## BaAs2P (C2/m), (001) surface, 9.0 Å film
HSE06 results
electron affinity (EA): 2.05 eV

## PtAl4Ga (No. 123)
MACE-MPA-0 (machine-learned potential) results
bulk modulus K: 93 GPa

## CaPb2Te3 (No. 71), (010) surface, 12.8 Å thick
PBEsol results
electron affinity (EA): 3.23 eV

## imiterite (Ag2HgS2) (P21/c)
HSE06 results
atomic volume: 21.1 Å^3/atom
measured: volume 20.34 Å³/atom (diffraction)

## Al6P5Sb (C2)
HSE06 results
calculated largest energy gap near the Fermi level: 1.762 eV
calculated HOMO-LUMO gap: 1.762 eV

## Pd5AgSn3 (P63/mcm), (11-20) surface, 7.9 Å film
r²SCAN results
work function: 4.53 eV

## CaCuIn2 (No. 63), substitutional Zr impurity at the Ca site (ZrCa), 1/8 substitution
r²SCAN results
lattice parameter along the a axis: 4.419 Å
b-axis lattice constant: 10.68 Å
cell parameter along the c axis: 7.342 Å
mean dopant–neighbour distance over the 13 closest atoms: 3.247 Å
relative variation of the volume per atom: -1.988 %

## Zr5In3 (Fmmm)
PBEsol results
atomic volume: 21.5 Å^3/atom

## ordered Cd0.25Zn0.75Se0.5Te0.5 (No. 8), (010) surface, 10.5 Å thick
r²SCAN results
E_vac − E_VBM: 5.69 eV

## SrZnF4 (I41/a), (001) surface, 11.6 Å film
PBEsol results
electron affinity (EA): 3.08 eV

## YAlO3 (No. 26), (110) surface, 11.8 Å thick
N12 results
electron affinity (EA): 2.02 eV

## SnSb2Te4 (No. 166), substitutional Se impurity at the Te site (SeTe) (3-fold site), 1/16 substitution
r2SCAN+rVV10 results
substitution energy: -0.11 eV

## ordered Ba0.5Sr0.5AgTeF (No. 99), substitutional Ca impurity at the Sr site (CaSr), 1/4 substitution
r²SCAN results
substitution energy: 0.46 eV

## NaIrS2 (No. 164)
vdW-DF3-opt2 results
atomic volume: 18.0 Å^3/atom

## antiferroelectric NaCN (No. 59), substitutional O impurity at the N site (ON), 1/16 substitution
r2SCAN0 results
calculated largest energy gap near the Fermi level: 4.605 eV
calculated HOMO-LUMO gap: 2.929 eV
cell spin magnetic moment: 1 Bohr magnetons
largest local magnetic moment (spin contribution): 0.215 Bohr magnetons

## ScNi5Al4 (No. 123), (110) surface, 4.1 Å thick
r²SCAN results
mean NN distance: 2.442 Å
geometric slab thickness excluding atomic radii: 2.379 Å
shortest interatomic distance: 2.369 Å